Simulation summary

Compound & Symmetry & System & Functional & Remark & Result & experiment \\
\hline
Sr3Ir2O7 & P2/c & - & r2SCAN & - & incompressibility 153 GPa & Sr3Ir2O7 (I4/mmm): bulk modulus 157 GPa (298 K, synchrotron powder XRD in diamond anvil cell) \\
ScGeTe4 & Cmc21 & neutral Te vacancy & r2SCAN+rVV10 & - & net moment change per monovacancy (ΔM_vac) 0.00 Bohr magnetons & - \\
ordered BeSnAs₁.₅P₀.₅ & C2, monoclinic & - & r2SCAN+rVV10 & - & formation enthalpy -0.26 eV per atom & - \\
MoTiAs₂ & Pmc2₁, orthorhombic & (011) face & RPBE & - & ΔE_ads(CO) at the RPBE level -1.823 eV & - \\
full-Heusler SnMnCo₂ & - & (110) face & r2SCAN & - & r2SCAN-calculated oxygen adsorption energy ΔE_O -0.773 eV & - \\
Al₅Rh₆Hf & Cmmm, orthorhombic & - & r2SCAN & - & elongation ratio of the Wulff shape 1.01; flatness of the Wulff construction 1.04; mean specific surface energy of the Wulff polyhedron 1.903 J/m2; formation energy of a 5 nm nanoparticle -0.902 eV per atom; sphericity Ψ of the equilibrium particle shape 0.92 & - \\
AlCo₂Si₂ & P-3m1, trigonal & dilute Zn solute & r2SCAN & - & enthalpy of solution of Zn 0.67 eV; solution energy of Zn at the solubility limit 0.67 eV; volume change per Zn solute atom 0.3 Å³ & - \\
In₈Al₁₆O₃₆C & P1, triclinic & - & r2SCAN & - & formation enthalpy -2.59 eV per atom & - \\
CaRu2O6 & P-31m & - & r2SCAN & - & theoretical density 4.93 g/cc; decomposition energy ΔEd (compound minus competing phases) -43 meV/atom; cohesive energy of the solid 5.18 eV per atom & - \\
AuCu3-type lanthanum tristannide & - & (111) face & RPBE & - & RPBE ΔE_ads(*H) 0.52 eV; ΔE_ads(OH) at the RPBE level -0.62 eV; ΔE_H* − ΔE_OH* from RPBE 1.15 eV & - \\
CuSi & Immm, orthorhombic & neutral V_Cu, Cu-rich conditions & r2SCAN & - & defect formation energy 0.79 eV & - \\
BeMgTe₂ & I-42d, tetragonal & (102) face & r2SCAN & on (102), next to Be, Mg and Te & final-state energy for H₂ dissociation onto adjacent sites (r2SCAN) 0.85 eV & - \\
MgNiO3 & P63/mmc & - & r2SCAN+U & - & cell volume per atom 10.0 A^3/atom & - \\
PtNbGe & Pnma, orthorhombic & (012) face & r2SCAN & - & E_surf 1.66 J/m2 & - \\
GaMnV₆ & R-3m, rhombohedral & - & r2SCAN & - & formation enthalpy -0.13 eV per atom & - \\
V₂MnBaNa₂O₈ & P-3, trigonal & - & r2SCAN+U & - & formation enthalpy -2.57 eV per atom & - \\
luzonite Ga₀.₇₅Al₀.₂₅As & - & - & HSE06 & - & computed electronic band gap 1.74 eV & Ga0.75Al0.25As (alloy, F-43m): band gap 1.81 eV (film, 300 K, direct, reflectivity) \\
GeSi3 & P-4m2 & - & r2SCAN+rVV10 & - & computed lowest direct bandgap 0.80 eV & - \\
Zr₆As₂O & C2/m, monoclinic & (20-1) face & r2SCAN & - & E_surf 1.73 J/m2 & - \\
Sn₂Co₆B & Fm-3m, cubic & (331) face & r2SCAN & - & E_surf 1.67 J/m2 & - \\
scandium sesquisulfide & Fddd, orthorhombic & Li_Sc & r2SCAN, against HSE06's band edges & - & acceptor ionisation energy (EA − EV) 0.66 eV; energy separation between the deepest defect level and the nearest band edge 0.66 eV & - \\
Sc₁₂MgCu₁₂Sr₁₁Se₃₆ & Imm2, orthorhombic & - & HSE06 & - & computed band-gap energy (incl. SOC) 1.42 eV & - \\
Sr₃K₂Br₈ & C2, monoclinic & - & r2SCAN & - & cell volume per atom 38.4 A^3/atom & - \\
PbS & Pnma & start: r²SCAN & G₀W₀@r2SCAN & - & lowest direct Eg^QP (G0W0 from r2SCAN) 1.85 eV; r2SCAN-based G0W0 direct–fundamental gap difference 0.05 eV & PbS (rocksalt, Fm-3m): smallest direct gap 0.41 eV (300 K, direct) \\